compound & symmetry & system & measured & functional & remark & result \\
\hline
SrCu$_{2}$Sb$_{2}$ & P4/nmm & - & - & PET-OMAD-S (machine-learned potential) & - & atomic volume 22 Å^3/atom \\
Co$_{2}$Al$_{5}$ & P6$_{3}$/mmc & Vac$_\text{Al}^{0}$ defect (next to 6 Al and 6 Co), 28-atom cell & - & AM05 & - & DOS near E$_{F}$ (about ±0.4 eV) 0.432 states/eV per atom \\
InGaO$_{3}$ & Cm & N$_\text{O}$ defect (next to 1 Ga and 3 In), 16.7% N & - & RPBE & - & total magnetization of the cell 1 μB; maximum site-projected spin moment 0.229 μB \\
ordered Mo$_{0.875}$W$_{0.125}$ & Im-3m & Mo$_\text{W}^{0}$ defect, 32-atom cell & - & DFT-PBE & - & DOS near E$_{F}$ (about ±0.4 eV) 0.648 states/eV per atom \\
zinc-blende Si$_{0.5}$Ge$_{0.5}$ (110) & - & 11.8 Å film, hydrogen-capped & - & DFT-r2SCAN & - & E$_{vac}$ − E$_{VBM}$ 4.6 eV \\
Sn$_{6}$C$_{5}$Ge & P3m1 & B$_\text{C}$ defect (site 5 of 5), 1 in 15 & - & DFT-r2SCAN & - & DOS near E$_{F}$ (about ±0.4 eV) 0.048 states/eV per atom \\
Mn$_{3}$Sn (0001) & P6$_{3}$/mmc & 6.4 Å film & - & DFT-r2SCAN & - & DOS near E$_{F}$ (about ±0.2 eV) 0.908 states/eV per atom; spin polarisation near the Fermi level -44.37 %; maximum site-projected spin moment 3.509 μB \\
CuPt-ordered Ga$_{0.5}$Al$_{0.5}$As (11-20) & R3m & 8.1 Å film & - & MS2 & - & E$_{vac}$ − E$_{VBM}$ 5.4 eV \\
B$_{2}$Al$_{3}$P$_{4}$As & R3m & Vac$_\text{P}^{0}$ defect (site 3 of 4), 40-atom cell, from the pure elements & - & r2SCAN+D3(BJ) & - & formation energy E$_{f}$ 3.6 eV \\
zinc-blende GaP & F-43m & (110) surface, 11.7 Å film & electron affinity 3.74 eV ((110) face, photoemission ionisation energy less the band gap) & DFT-PBE & - & electron affinity χ 4.1 eV \\
ordered Ge$_{0.5}$Si$_{0.5}$C & R3m & - & - & AM05 & - & theoretical E$_{gap}$ 0.3 eV \\
beta-gallium nitride (110) & - & 11.1 Å film & GaN (P63mc): ionisation energy 7.5 eV (p-type; sum of electron affinity and band gap) & DFT-PBE & - & E$_{vac}$ − E$_{VBM}$ 5.6 eV \\
ordered Mg$_{0.5}$Cd$_{0.5}$S$_{0.5}$Se$_{0.5}$ & Pmm2 & S$_\text{Se}^{0}$ defect (site 1 of 3), 24-atom cell, from the pure elements & - & MACE-MPA-0 (machine-learned potential) & - & formation energy E$_{f}$ -0.3 eV \\
InTe & P-6m2 & - & InTe (tetragonal TlSe-type, I4/mcm): band gap 0.4 eV (77 K, scanning tunnelling spectroscopy) & DFT (LDA) & doubtful: the gap is so narrow that the bands may be crossed or inverted & theoretical E$_{gap}$ 0.1 eV \\
Ge$_{4}$Si$_{3}$C (11-20) & P3m1 & 7.5 Å film & - & DFT-r2SCAN & - & electron affinity χ 4.6 eV \\
magnesium selenide (MgSe) & - & (11-20)-oriented film, about 8 Å thick & - & r2SCAN+rVV10 & - & E$_{vac}$ − E$_{VBM}$ 6.6 eV \\
Co2NiRhAg4Cu8 & P4mm & - & - & DFT-r2SCAN & doubtful: it includes the strain energy of another functional's geometry & ΔE$_{mix}$ vs. P4/nmm CoNiAg$_{2}$Cu$_{4}$ and P4/nmm CoRhAg$_{2}$Cu$_{4}$ 2.396 meV/atom \\
Al$_{3}$NPAs & Imm2 & - & - & HSE06@PBE & - & theoretical smallest valence-to-conduction band gap at the same k-point 1.213 eV \\
Sn5ZnO6 & Pm & sheet, 1 layer & - & DFT (LDA) & - & electron band mass 1.41 m₀ \\
Mo3S4Se2 & - & Cl substituting for S (site 3 of 4) in a sheet, 1 in 12 & - & DFT-PBE & - & cell parameter a 3.232 angstrom; b lattice parameter 16.81 angstrom; thickness between the outermost atoms 3.317 angstrom; average distance from the impurity site to the 3 nearest atoms 2.587 angstrom; areal strain based on area per atom 0.405 % \\
HfTiO4 & I-4m2 & (100) surface, 7.8 Å film & - & DFT-PBE & - & electron affinity χ 3.9 eV \\
Ga4AlP5 & I-4m2 & (100) surface, 7.8 Å film & - & DFT-PBE & - & surface energy γ 0.8 J m-2 \\
Cd$_{2}$AsI & P3m1 & - & - & r2SCAN+D3(BJ) & - & theoretical E$_{gap}$ 0.2 eV \\
ordered LiGa$_{0.5}$Al$_{0.5}$O$_{2}$ & C222$_{1}$ & Ti$_\text{Al}$ defect, 25% Ti & - & DFT-PBEsol & - & maximum site-projected spin moment 0.442 μB \\
C15 Laves phase BaPd$_{2}$ & - & Cu$_\text{Pd}$ defect, 1 in 16 & - & DFT-PBEsol & - & substitution energy E$_{sub}$ 0.9 eV \\
AgBiS2 & R-3m & (11-20) surface, 8.0 Å film & - & PET-OMat-S (machine-learned potential) & - & surface energy γ 0.3 J m-2 \\
WGe2 & I4/mmm & (110) surface, 14.0 Å film & - & DFT-PBEsol & - & surface energy γ 2.0 J m-2 \\
MnP-type nickel monosilicide (100) & - & 12.7 Å film & bulk NiSi (Pnma): band gap 0 eV (metallic, no gap) & DFT (LDA) & - & theoretical E$_{gap}$ 0.0 eV \\
NbWMo & P3m1 & Nb$_\text{W}^{0}$ defect, 27-atom cell & - & DFT-PBEsol & - & DOS near E$_{F}$ (about ±0.4 eV) 0.516 states/eV per atom \\
YOH & P4/nmm & - & - & DFT-PBE & - & atomic volume 13 Å^3/atom \\
Sc2CO & P-6m2 & neutral Li interstitial, 32-atom cell, from the pure elements & - & PET-OMAD-S (machine-learned potential) & - & formation energy E$_{f}$ 0.4 eV \\
antimony selenide (Sb$_{2}$Se$_{3}$) & Pnma & - & smallest direct gap 1.17 eV (orthorhombic, 298 K) & DFT (LDA) & - & theoretical smallest valence-to-conduction band gap at the same k-point 0.729 eV \\